According to MACE-MPA-0 (machine-learned potential), TiSn3S8 (R-3m, no. 166) has a formation energy of -0.59 eV per atom.
At the PBE level, ordered Mg0.25Zn0.75O (Amm2, no. 38) (+2% uniaxial strain along [100]) shows a hole mass (harmonic mean over directions) of 0.755 m_e.
According to GFN1-xTB (tight binding), GaAl2As3 (P3m1, no. 156) (+1.5% biaxial strain in the (0001) plane, other dimensions held) has an energy relative to the unstrained cell of 4.538 meV/atom and a mean in-plane stress, positive in tension of 2.066 GPa.
At the PBE level, TaCr5N6 (P-6m2, no. 187) (-3% biaxial strain in the (0001) plane) shows a volume of 8.2 Å³ per atom.
According to PBE, TaNb2VO10 (Pm, no. 6) (-2.4% uniaxial strain along [010]) has a lattice constant a of 4.004 Å, a lattice constant b of 3.702 Å, a lattice constant c of 12.93 Å, a density of 5.006 g/cm³, a mean distance to the nearest neighbour of 1.823 Å and a shortest distance from Ta to its first shell of neighbours of 1.841 Å.
According to r²SCAN+D3(BJ), WMoS3Se (Cm, no. 8) (remark: doubtful) has an electron effective mass of 0.59 electron masses.
At the GW (G₀W₀@PBE) level, zuktamrurite (iron diphosphide) (+1.5% biaxial strain in the (001) plane) shows a calculated smallest direct gap of 0.941 eV.
According to MS2, epsilon-iron monosilicide (P213, no. 198) has a calculated band gap of 0.62 eV. Measurements on it find a band gap of 0.06 eV (electrical transport).
According to RPBE+SOC, a sheet of TaSnTe4 has a work function of 4.75 eV.
At the revTPSS level, Ta5NbN6 (Cm, no. 8) (-0.5% biaxial strain in the (010) plane) shows a density of states within about 0.4 eV of the Fermi level of 0.112 states/eV per atom.
At the rigid-ion Morse (force field) level, forsterite (magnesium orthosilicate) (Pnma, no. 62) (+1.6% uniaxial strain along [100]) shows an energy relative to the unstrained cell of 1.158 meV/atom and a uniaxial stress, positive in tension of 2.150 GPa.
At the LDA level, SnPSe3 (P21/c) (-1% uniaxial strain along [100]) shows a hole mass (harmonic mean over directions) of 0.452 m_e, an energy relative to the unstrained cell of 0.295 meV/atom and a uniaxial stress, positive in tension of -0.391 GPa.
According to r2SCAN, Pb2HfSnO6 (P4/mmm, no. 123) (at 20 GPa) has a lattice constant a of 3.985 Å, a lattice constant c of 7.921 Å, a density of 10.66 g/cm³, a mean distance to the nearest neighbour of 2.146 Å, a shortest distance from Hf to its first shell of neighbours of 1.993 Å and a longest distance from Hf to its first shell of neighbours of 1.995 Å.
At the PW91 level, Ti4AlN3 MAX phase (+0.8% biaxial strain in the (0001) plane) shows a calculated band gap of 0.00 eV. In the lab, unstrained Ti4AlN3 (P63/mmc) shows a band gap of 0 eV (a metal, no gap).
At the r²SCAN+rVV10 level, 1T-tantalum diselenide (-1% biaxial strain in the (0001) plane) shows a calculated band gap of 0.00 eV. When unstrained TaSe2 (P63/mmc) is measured, the band gap is 0 eV (a metal, no gap).
At the PBEsol level, CaBe2Ge2-type SrPt2As2 shows a volume of 19.6 Å³ per atom.
At the SevenNet-0 (machine-learned potential) level, ordered Sn0.2Ge0.4Si0.4 (Cm, no. 8) (+0.5% biaxial strain in the (001) plane) shows a volume of 24.5 Å³ per atom.
At the PBE level, KScNb2O6 (P4/mmm, no. 123) shows a volume of 12.8 Å³ per atom.
According to r2SCAN, V5CN4 (R-3m, no. 166) (at 9 GPa) has a change in volume of -2.564 %.
At the PBE level, CaLa2Sc (P-3m1, no. 164) shows a volume of 35.0 Å³ per atom.
At the PBE level, CaMgTe4 (P21/c) (remark: without LO-TO splitting) shows a highest zone-center phonon of 207 cm⁻¹.
According to LDA, antimony(III) oxyfluoride (P21/c, no. 14) (remark: doubtful: it includes the strain energy of another functional's geometry) has an energy relative to the Pnma structure of 37.72 meV/atom.
At the TPSS level, ordered Sc0.625Al0.375N (P2/m, no. 10) (Pm order with 54% unlike pairs) (remark: doubtful: it includes the strain energy of another functional's geometry) shows an energy relative to the Pm order with 33% unlike pairs of 56.69 meV/atom.
At the PET-OMAD-S+D3(BJ) (machine-learned potential) level, 1T-tin(IV) sulfide (+1.6% biaxial strain in the (0001) plane, other dimensions held) shows an energy relative to the unstrained cell of 5.513 meV/atom and a mean in-plane stress, positive in tension of 2.531 GPa.
According to PET-OMat-S (machine-learned potential), Sc4AlN5 (R-3m) has a formation energy of -1.79 eV per atom.
According to PBE, CaFe2Ag3Al6 (P6/mmm) has a largest spin moment on one atom of 1.840 μB.
According to PBEsol, anatase-type stannic oxide (remark: without LO-TO splitting) has a highest zone-center phonon of 724 cm⁻¹. Experimentally, SnO2 (rutile, P42/mnm) has a highest zone-centre phonon of 779.5 cm⁻¹ (powder, 80 K, Raman spectroscopy).
At the AM05 level, Ru2Co2Cu3Al7 (P4mm, no. 99) shows a density of states within about 0.4 eV of the Fermi level of 0.411 states/eV per atom and a largest spin moment on one atom of 0.001 μB.
According to AM05, GeHf2O6 (C2, no. 5) has a hole mass (harmonic mean over directions) of 4.232 m_e.
According to PBEsol, AlInGa2O6 (R3, no. 146) (on the lattice of ScInGa2O6) has a mean distance to the nearest neighbour of 1.983 Å and a mean distance from the Al site to its 6 nearest neighbours of 1.974 Å.
According to PBE, ordered Sc0.5Ga0.5N (R-3m, no. 166) (-0.75% uniaxial strain along [0001]) has a mean transverse strain of 0.133 %.
According to PBEsol, ceria (cerium dioxide) (+1% biaxial strain in the (111) plane) has a volume of 13.2 Å³ per atom. Measurements on unstrained CeO2 (Fm-3m) find a volume of 13.18 Å³/atom (298 K, diffraction).